{"compound": "elpasolite-type N2H8NaFeF6", "method": "r²SCAN", "density [g/cm³]": 2.46, "energy relative to competing phases [meV/atom]": -4, "cohesive energy (E_coh) [eV per atom]": 3.74}
{"compound": "triclinic Mn2NiLiF7", "space_group": "P-1", "method": "r2SCAN+U", "density [g/cm³]": 4.02, "energy relative to competing phases [meV/atom]": 43}
{"compound": "tetragonal CrCsBrCl2", "space_group": "I4/mcm", "method": "r2SCAN+U+rVV10 fit to orders, Monte Carlo", "Curie point from a fit to magnetic orderings [K]": 224}
{"compound": "tetragonal OsCs2I6", "space_group": "I4/mmm", "method": "r²SCAN", "density [g/cm³]": 5.21, "energy relative to competing phases [meV/atom]": 45, "cohesive energy (E_coh) [eV per atom]": 2.70}
{"compound": "tetragonal Nb9Ti4", "space_group": "I4/m", "method": "r²SCAN", "remark": "the magnetic order is undecided", "largest local moment [μB]": 0.22, "μ_0M_s [T]": 0.08, "absolute spin polarisation at the Fermi level [%]": 3, "ferromagnetic stabilization energy relative to the lowest competing magnetic order [meV per magnetic atom]": 1}
{"compound": "orthorhombic SiH2Cl2", "space_group": "Pbcn", "method": "r2SCAN+rVV10", "density [g/cm³]": 1.77, "energy relative to competing phases [meV/atom]": -4, "cohesive energy (E_coh) [eV per atom]": 3.19}
{"compound": "trigonal Fe2O3", "space_group": "P-31c", "method": "r2SCAN+U", "volume [Å³/atom]": 10.2, "experimental value": "Fe2O3 (R-3c): volume 10.09 Å³/atom (diffraction)"}
{"compound": "B2 CoFe", "method": "GGA-PBEsol", "phonon contribution to the resistivity at T = 300 K along the best-conducting axis [μΩ cm]": 2.44, "average transport spin polarization P (phonon scattering only) [%]": 94, "abs(mean current spin polarization), e–ph scattering only [%]": 94, "maximum current spin polarization in any direction (electron–phonon scattering only) [%]": 94}